Computed values

Within LDA (VWN), GeHfO$_4$ [Cmmm] is found to have a theoretical minimum vertical band gap of 1.363 eV. Within PBE0, Sc$_3$InN$_4$ [P4/mmm] is found to have a theoretical minimum vertical band gap of 2.042 eV. GaAlO$_3$ [I4/mcm] was studied in HSE06@PBE, where its theoretical minimum vertical band gap equals 1.660 eV. In the lab, GaAlO3 (alloy, R-3c) shows a band gap of 6.45 eV (film, XPS energy-loss onset). matlockite-type SrFCl [P4/nmm] was studied in DFT (PBE), where its theoretical minimum vertical band gap equals 5.901 eV. Within HSEsol, Bi$_2$Te$_3$ [C2/c] is found to have a theoretical minimum vertical band gap of 0.720 eV. Measurements on Bi2Te3 (R-3m) find a smallest direct gap of 0.18 eV. Pb$_2$HfTiO$_6$ [P4/mmm] was studied in hybrid DFT (HSE06) (remark: doubtful: the step to a band edge, which was taken from another method's bands, may not hold here), where its theoretical minimum vertical band gap equals 3.584 eV. K$_2$TaNbO$_6$ [Fm$\bar{3}$m] was studied in HSE06@PBE, where its theoretical minimum vertical band gap equals 3.656 eV. Within PBE+D3(BJ), As2Se3 [C2/m] (-1% uniaxial strain along [001]) is found to have a theoretical minimum vertical band gap of 0.610 eV. Experimentally, unstrained As2Se3 (phase not stated) has a smallest direct gap of 2.2 eV (single crystal, optical absorption and photoconduction). Within DFT (r2SCAN), Ag$_3$BrI$_2$ [P$\bar{3}$m1] is found to have a theoretical minimum vertical band gap of 1.534 eV. LaYAl2O6 [R32] (-3% uniaxial strain along [0001], other dimensions held) was studied in HSE06@PBE, where its theoretical minimum vertical band gap equals 6.685 eV. Y$_2$Sc$_4$AlN$_7$ [R3m] was studied in LAK, where its theoretical minimum vertical band gap equals 1.512 eV. TiSSe [P3m1] (on the lattice of SnSSe) was studied in r2SCAN+rVV10, where its theoretical minimum vertical band gap equals 0.529 eV. Within DFT-LDA, alpha-GeSe is found to have a theoretical minimum vertical band gap of 0.817 eV. Measurements on it find a smallest direct gap of 1.15 eV (single crystal, room-temperature absorption). Within DFT (PBEsol), GeC [P3m1] (-4.5% biaxial strain in the (0001) plane, other dimensions held) is found to have a theoretical minimum vertical band gap of 3.436 eV. NaGaS$_2$ [I4/mcm] was studied in WC, where its theoretical minimum vertical band gap equals 2.554 eV. ZrGeSiN4 [Pm, #6] was studied in HSE06@PBE, where its theoretical minimum vertical band gap equals 3.187 eV. In2AlN3 [I-4m2] was studied in HSE06@PBE, where its theoretical minimum vertical band gap equals 1.349 eV. GeSiO$_4$ [Cmmm] (at 3 GPa) was studied in DFT (PBEsol), where its theoretical minimum vertical band gap equals 3.190 eV. Within DFT (r2SCAN), a two-dimensional crystal of GeBi$_2$Se$_2$Te$_2$ (-1% uniaxial strain in its plane, at right angles to a shortest lattice vector) (remark: doubtful: the gap is so narrow that the bands may be crossed or inverted) is found to have a theoretical minimum vertical band gap of 0.329 eV. Sn$_2$Si$_3$Ge$_5$ [Imm2] (+1.5% uniaxial strain along [010]) was studied in PBE0@PBE, where its theoretical minimum vertical band gap equals 1.432 eV. SrCa$_3$Zn$_2$As$_4$ [Amm2] was studied in DFT (r2SCAN), where its theoretical minimum vertical band gap equals 0.671 eV. Cd$_6$S$_3$SeTe$_2$ [P3m1] was studied in hybrid DFT (HSE06), where its theoretical minimum vertical band gap equals 0.882 eV. Within optB88-vdW, SnHfO3 [R-3] (-4.5% biaxial strain in the (0001) plane) is found to have a theoretical minimum vertical band gap of 3.437 eV. Within GLLB-SC, Ba$_2$TiSnO$_6$ [P4/mmm] is found to have a theoretical minimum vertical band gap of 4.521 eV.